Formula	Space group	Method	Formation enthalpy [eV/atom]	expt.
ScNi2Sn intermetallic	P6_3/mmc, #194	r²SCAN	-0.5	-
monoclinic CaSi2O5	-	r²SCAN	-3.1	CaSi2O5 (P-1): formation enthalpy -2483 kJ/mol (by high-temperature oxide melt calorimetry)
YSc2MgPd4 intermetallic	R-3m, #166	r²SCAN	-0.8	-
sodium thallium cobalt chloride (NaTlCoCl4)	P2_1/m, #11	r2SCAN+U+rVV10	-1.3	-
cesium gallium fluoride (CsGaF4)	P4/mmm, #123	r²SCAN	-3.0	-
manganese copper arsenide (MnCuAs)	Pnma, #62	r²SCAN	-0.2	-
ZrRhZn4 intermetallic	F-43m, #216	r²SCAN	-0.4	-
YSc3Se2	C2/m	r²SCAN	-1.2	-
potassium indium selenide (KIn5Se8)	C2/m, #12	r2SCAN+rVV10	-0.8	-
YK3Te2O9	P6_3/mmc, #194	r²SCAN	-2.0	-
barium strontium yttrium oxide (BaSrY4O8)	Pmc2_1, #26	r²SCAN	-3.6	-
GaSiF5	Immm	r²SCAN	-2.8	-